DFT results

Compound	Symmetry	Case	experiment	Theory	Remark	Work function [eV]
RuIrCu	-	(101)-oriented film, about 10 Å thick, with Rh for the outermost Cu	-	HISS	-	4.7
lacunar spinel V<sub>4</sub>GeSe<sub>8</sub> (001)	F-43m, #216	10.0 Å film	-	GGA-PBEsol	-	4.8
MoGeO<sub>2</sub> (11-20)	R-3m, #166	4.2 Å film	-	r2SCAN+rVV10	-	3.8
Pt<sub>2</sub>Au	-	(0001)-oriented film, about 14 Å thick ({111} on the underlying cubic axes), with Pd for the outermost Pt	-	r2SCAN meta-GGA	-	5.2
TaNbC2	I41/amd	(001) surface, 11.1 Å film	-	PBEsol+SOC	-	3.8
NiAl<sub>5</sub>	-	(110)-oriented film, about 8 Å thick, with Co for the outermost Al	-	PBEsol+SOC	-	4.5
WMo<sub>2</sub>Al<sub>8</sub> (100)	C2/m, #12	13.5 Å film	-	mBEEF	-	4.2
Te	Pm-3m	(111) surface, 9.1 Å film	Te (P3121): work function 4.8 eV (photoelectric)	DFT-LDA	-	4.7
Hf<sub>2</sub>Ge (100)	I4/mcm, #140	13.1 Å film	-	HSE06 hybrid DFT	-	2.9
Ca<sub>3</sub>Cu<sub>4</sub>Si<sub>2</sub> (010)	C2/m, #12	4.0 Å film	-	r2SCAN meta-GGA	-	3.0
PdNi<sub>4</sub>	-	(100)-oriented film, about 7 Å thick ({211} on the underlying cubic axes), with Co for the outermost Ni	-	GGA-PBEsol	-	4.7
LaAl<sub>2</sub>Ge<sub>2</sub>	-	(11-20)-oriented film, about 8 Å thick, with Sr for the outermost La	-	GGA-PBEsol	-	3.4
NbIr (001)	Pmma, #51	14.5 Å film	-	HISS	-	4.5
GdPdAl (10-10)	P-62m, #189	12.4 Å film	-	GGA-PBEsol	-	3.0
Pd<sub>2</sub>Ni<sub>3</sub> (10-11)	R-3m, #166	4.5 Å film	-	GGA-PBEsol	-	5.1
CaMgCu (100)	P4/nmm, #129	12.7 Å film	-	r2SCAN meta-GGA	-	3.2
palladium diselenide (PdSe<sub>2</sub>)	Pa-3, #205	(010) surface, 15.0 Å film	PdSe2 (puckered pentagonal layered, Pbca): work function 4.88 eV (film, 20 layers, Kelvin probe force microscopy)	GGA-PBEsol	-	4.9
Mg<sub>2</sub>Cu<sub>3</sub>P (10-10)	P6<sub>3</sub>/mmc, #194	8.6 Å film	-	r2SCAN meta-GGA	-	3.8
SrPtGe (001)	P2<sub>1</sub>3, #198	13.2 Å film	-	MS1	-	3.2
Hf3NiGe2	Pnma	(100) surface, 10.6 Å film	-	vdW-DF3-opt2	-	4.5
BaAu<sub>2</sub>GaSi (100)	P4/nmm, #129	4.5 Å film	-	r2SCAN+SOC	doubtful	2.9
molybdenum (Mo)	-	(001)-oriented film, about 8 Å thick	-	r2SCAN meta-GGA	-	4.2
Co<sub>3</sub>Ni (111)	Pm-3m, #221	6.0 Å film	-	LDA+SOC	-	5.5
HfCu<sub>2</sub>Si<sub>2</sub> (100)	I4/mmm, #139	5.5 Å film	-	r2SCAN+SOC	-	4.6